{"formula": "ordered Mg0.5Cd0.5Te", "sg": "Pmc2_1", "xc": "r2SCAN+rVV10", "formation energy [eV atom⁻¹]": -0.77}
{"formula": "TaWC", "sg": "P3m1", "xc": "r2SCAN", "formation energy [eV atom⁻¹]": -0.36}
{"formula": "BaCuTeF", "sg": "P4/nmm", "xc": "r2SCAN", "formation energy [eV atom⁻¹]": -2.14}
{"formula": "Au3Ga2Sn", "sg": "P63/mmc", "xc": "r2SCAN", "formation energy [eV atom⁻¹]": -0.16}
{"formula": "KInBi2", "sg": "Imm2", "xc": "PBE", "formation energy [eV atom⁻¹]": -0.20}
{"formula": "RbLi3BeO3", "sg": "P2_1", "xc": "r2SCAN", "formation energy [eV atom⁻¹]": -2.09}
{"formula": "YCu2BS4", "sg": "I-42m", "xc": "HSE06", "formation energy [eV atom⁻¹]": -0.98}
{"formula": "AgAlS2", "sg": "R-3m", "xc": "r2SCAN+rVV10", "formation energy [eV atom⁻¹]": -0.82}
{"formula": "NbRu2Zn", "sg": "P4/mmm", "xc": "r2SCAN", "formation energy [eV atom⁻¹]": -0.32}
{"formula": "ordered Cs0.5Na0.5F", "sg": "Pna2_1", "xc": "r2SCAN", "formation energy [eV atom⁻¹]": -2.80}
{"formula": "LaPtIn", "sg": "Pnma", "xc": "PBE", "formation energy [eV atom⁻¹]": -0.96}
{"formula": "LiYVO4", "sg": "Pnma", "xc": "r2SCAN+U", "formation energy [eV atom⁻¹]": -2.97}
{"formula": "RbNaCoO3", "sg": "C2/c", "xc": "r2SCAN+U", "formation energy [eV atom⁻¹]": -1.39}
{"formula": "Y2ZnGe", "sg": "Cmcm", "xc": "r2SCAN", "formation energy [eV atom⁻¹]": -0.57}
{"formula": "RbAuSe2", "sg": "Pmmm", "xc": "HSE06", "formation energy [eV atom⁻¹]": -0.62}
{"formula": "Yb3VO5", "sg": "P4/ncc", "xc": "r2SCAN+U", "formation energy [eV atom⁻¹]": -3.11}
{"formula": "MnV3O6", "sg": "R3", "xc": "r2SCAN+rVV10", "formation energy [eV atom⁻¹]": -2.57}
{"formula": "NiMn2O6", "sg": "Pnnm", "xc": "r2SCAN+U", "formation energy [eV atom⁻¹]": -1.44}
{"formula": "Li10Ni2Pt3Sb5", "sg": "C2", "xc": "r2SCAN", "formation energy [eV atom⁻¹]": -0.64}
{"formula": "HgSiN2", "sg": "Pna2_1", "xc": "r2SCAN", "formation energy [eV atom⁻¹]": -0.34}
{"formula": "YAsS", "sg": "P4/nmm", "xc": "PBE", "formation energy [eV atom⁻¹]": -1.57}
{"formula": "K2NiF4-type K2CoF4", "sg": "I4/mmm", "xc": "r2SCAN+rVV10", "formation energy [eV atom⁻¹]": -2.75}
{"formula": "Nb9Se", "sg": "C2/m", "xc": "r2SCAN+rVV10", "formation energy [eV atom⁻¹]": -0.13}
{"formula": "Na3Co2O5", "sg": "C2/m", "xc": "r2SCAN+U", "formation energy [eV atom⁻¹]": -1.44}
{"formula": "ScThTe2", "sg": "P6_3/mmc", "xc": "r2SCAN", "formation energy [eV atom⁻¹]": -1.28}
{"formula": "EuI2", "sg": "P21/c", "xc": "r2SCAN+rVV10", "formation energy [eV atom⁻¹]": -1.85, "experiment": "formation enthalpy -574.6 kJ/mol (298 K, Knudsen effusion)"}
{"formula": "Rb2PdBr4", "sg": "Cmce", "xc": "r2SCAN+rVV10", "formation energy [eV atom⁻¹]": -1.33}
{"formula": "ordered Mg0.25Cd0.5Zn0.25Po", "sg": "I-42m", "xc": "r2SCAN+rVV10", "formation energy [eV atom⁻¹]": -0.39}
{"formula": "BaLaS2Cl", "sg": "Pnma", "xc": "r2SCAN+rVV10", "formation energy [eV atom⁻¹]": -2.61}
{"formula": "Fe3Ti5O12", "sg": "P1", "xc": "r2SCAN+U", "formation energy [eV atom⁻¹]": -2.72}
{"formula": "AlCrF5", "sg": "C2/c", "xc": "r2SCAN+rVV10", "formation energy [eV atom⁻¹]": -3.38}
{"formula": "Na4Rh8Sn3", "sg": "Pm-3m", "case": "without spin polarization", "xc": "r2SCAN", "formation energy [eV atom⁻¹]": 0.00}